[r2SCAN+D3(BJ)-ATM] Li6AsO5I (F-43m, #216) (remark: without LO-TO splitting): maximum zone-center phonon frequency (no LO-TO splitting) = 815 cm-1
[DFT (LDA)] D03 GaFe3 (Fm-3m, #225), at 4 GPa: density of states within about 0.2 eV of the Fermi energy = 1.019 states/eV per atom, average band velocity magnitude at EF = 2.035 10⁵ m/s, spin polarization around the Fermi energy = -0.68 %, max. atomic spin moment ms = 2.270 Bohr magnetons; vs experiment: GaFe3 (Fm-3m) at ambient pressure: ordered moment = 2.18 μB (for Fe, 298 K, site D)
[DFT-PBEsol] SnIn2MgAs4 (I-42m, #121): Voigt–Reuss–Hill shear modulus = 23.81 GPa, VRH Young's modulus = 62.17 GPa, stiffness matrix element C11 = 73.98 GPa, stiffness matrix element C12 = 43.11 GPa, stiffness matrix element C13 = 43.08 GPa, stiffness matrix element C33 = 73.17 GPa
[DFT-PBEsol] Bi2Te2O7 (C2/m): Debye temperature derived from elastic moduli = 230.9 K
[DD-RSH-CAM] Pt2IBr3 (P1, #1), -3% biaxial strain in the (001) plane, other dimensions held: calculated Eg (direct) = 2.863 eV
[DFT-r2SCAN] Sn2S3Se (Ima2, #46): min. optical phonon freq. at Γ (imag. as negative) = 59.69 cm-1, Tr(κL)/3 at room temperature = 5.262 W/m-K, mean κ_lat of the monoisotopic crystal at room temperature = 5.337 W/m-K
[DFT-HSE06] NaAsS2 (Pm), on the lattice of NaSbS2: calculated Eg (direct) = 0.960 eV; vs experiment: unstrained NaAsS2 (P21/c): band gap = 2.23 eV
[DFT-r2SCAN] Ruddlesden-Popper TiSr2O4 (I4/mmm, #139), +1.2% shear strain between [110] and [001]: strain energy per atom = 0.445 meV per atom, shear stress σs = 0.875 GPa